Computed values

Calculations on trigonal ordered Hf0.5Zr0.5N in P3m1 with PET-OMat-S (machine-learned potential) yield a B0 of 237 GPa.
Calculations on monoclinic YSc2Ga3N6 in Cm with PW91 (remark: doubtful: it includes the strain energy of another functional's geometry) yield an E_form of -0.86 eV/atom.
Calculations on BaCdPF in P4/nmm with r2SCAN meta-GGA (remark: doubtful: it includes the strain energy of another functional's geometry) yield an E_form of -2.05 eV/atom.
Calculations on cubic LiHg in Pm-3m (on the lattice of LiMg) with PET-MAD-S 1.6 (machine-learned potential) yield a speed of sound (longitudinal, polycrystalline) of 1.752 km/s, an isotropic aggregate VS of 0.818 km/s and a θD from elastic constants of 100.7 K.
Calculations on Mg3Zn5S8 in Pm with r2SCAN meta-GGA yield an E_form of -1.22 eV/atom.
With PET-OMAD-S (machine-learned potential), we obtain for tetragonal Nb5Sn3 in I4/mcm a frequency of the lowest Γ-point optical mode (negative values denote imaginary frequencies) of 82.51 cm-1.
With EAM (force field), we obtain for rhombohedral Cu7Al in R-3m (-1.6% biaxial strain in the (11-20) plane) a cell volume per atom of 12.0 Å3/atom.
Calculations on monoclinic Mg2HgS2Se in Cm with GGA-PBE yield a calculated band gap of 1.50 eV.
With non-SCC DFTB+LJ (tight binding), we obtain for hexagonal boron nitride in P63/mmc (+3.6% biaxial strain in the (0001) plane) a calculated band gap of 3.40 eV. In the lab, unstrained BN (hexagonal, P63/mmc) shows a band gap of 5.9 eV (direct).
With GGA-PBEsol, we obtain for a two-dimensional structure of ordered WSe1.5S0.5 (+1% biaxial strain in its plane) a calculated lowest direct band-gap energy E_dir of 1.603 eV.
With GGA-PBEsol, we obtain for hexagonal ordered Zr0.5Ti0.5N in P-6m2 (+1.5% biaxial strain in the (0001) plane) (remark: doubtful) a ⟨vF⟩ of 4.196 10⁵ m/s.
Calculations on monoclinic molybdenum ditelluride (+0.5% uniaxial strain along [010]) with r2SCAN+D3(BJ) yield an average DOS within approximately ±0.4 eV of the Fermi level of 0.308 states/eV per atom, a strain-induced change in total energy of 0.187 meV atom⁻¹ and a uniaxial stress (tension positive) of 0.425 GPa.
With PBE0@PBE, we obtain for Cs2ClBr in P4mm (-1.5% biaxial strain in the (001) plane, other dimensions held) a calculated lowest direct band-gap energy E_dir of 6.427 eV.
With GGA-PBE, we obtain for L12-ordered Fe3Pt a lattice constant a of 3.732 Å, a density ρ of 11.58 g/cm^3, an average nearest-neighbor distance ⟨dNN⟩ of 2.639 Å, a shortest center-to-vertex distance in the Fe coordination polyhedron of 2.639 Å and a longest Fe–neighbour distance in the first coordination sphere of 2.639 Å. When Fe3Pt (Pm-3m) is measured, a = 3.727 Å.
Calculations on rhombohedral Ag5NBr2 in R-3m with GGA-PBEsol yield a calculated band gap of 0.00 eV.
With GGA-PBEsol, we obtain for In4Ga2PAs5 in C2 (+1.5% biaxial strain in the (001) plane) a strain-induced change in total energy of 2.861 meV atom⁻¹ and an average in-plane stress (tensile positive) of 1.216 GPa.
Calculations on beta-cristobalite silica in Fd-3m with rigid-ion Morse (force field) yield a B0 of 131 GPa. In experiments on SiO2 (amorphous, fused silica), the bulk modulus is 38 GPa.
Calculations on CsCl-type LiAg with GGA-PBEsol yield a cell volume per atom of 15.2 Å3/atom. Experiment gives it a volume of 15.90 Å³/atom (diffraction).
With GGA-PBEsol, we obtain for cubic FeRu in Pm-3m a cell volume per atom of 12.4 Å3/atom.
With PET-OMat-S (machine-learned potential), we obtain for B2 RuTi a B0 of 206 GPa.
Calculations on monoclinic SnSi7C5Ge3 in Pm with DFT-LDA yield an average DOS within approximately ±0.4 eV of the Fermi level of 0.202 states/eV per atom.
Calculations on orthorhombic ordered Ga0.8Al0.2P in Imm2 (-1.5% biaxial strain in the (010) plane) with GGA-PBE yield a longest Al–neighbour distance in the first coordination sphere of 2.373 Å and a relative change in the (010) interplanar spacing of 0.843 %.
With GGA-PBEsol, we obtain for tetragonal ordered Hf0.5Ti0.5N in P4/mmm a lattice constant a of 3.095 Å, a lattice constant c of 4.362 Å, a density ρ of 10.11 g/cm^3, an average nearest-neighbor distance ⟨dNN⟩ of 2.181 Å, a shortest center-to-vertex distance in the Hf coordination polyhedron of 2.181 Å and a longest Hf–neighbour distance in the first coordination sphere of 2.188 Å.
Calculations on orthorhombic niobium phosphide in Pnma with GGA-PBEsol yield an average DOS within approximately ±0.2 eV of the Fermi level of 0.387 states/eV per atom.